band alignment (HSE06, as a correction to r²SCAN) gives Na2CaTeBr2(010) surface (space group Ibam) (against: InP) (remark: from the mean of two faces 0.6 eV apart) a barrier for electrons from InP by HSE06 of 2.53 eV, a barrier for holes from InP by HSE06 of -0.45 eV and a limiting barrier from InP by HSE06 of -0.45 eV.
G0W0 with spin-orbit coupling predicts that Mg3SnTe2I4 (space group R-3m) has a calculated band gap of 1.46 eV.
r²SCAN gives Mo2Ga2C (space group P63/mmc) an energy of formation of -0.15 eV/atom.
r²SCAN predicts that GdAg7HgSn3Te4Se8 (space group P1) (remark: the magnetic order is undecided) has a net moment of 0.29 μB/atom.
r²SCAN gives SrHfGeO5 (space group C2/c) a volume of 14.0 Å³/atom.
PBEsol ΔSCF, scaled to measurement gives GdLu2Al5O12 (space group I41/acd) an estimated energy of Ce³⁺'s lowest 4f-5d absorption of 2.72 eV.
r²SCAN predicts that alpha-NaAlO2 (space group R-3m) has a volume of 9.3 Å³/atom.
r²SCAN+rVV10 predicts that the (10-10) surface of DyLuCu2O4 (space group P-3m1) (remark: 4f levels left out) has a semilocal electron affinity of 2.38 eV and a semilocal ionisation energy of 5.14 eV.